Computed values

## rhombohedral elemental bismuth, +3% uniaxial strain along [1-100]
HSE06 hybrid DFT results
atomic volume: 36.2 Å³ per atom
expt.: unstrained Bi (R-3m): volume = 34.99 Å³/atom (4 K, diffraction)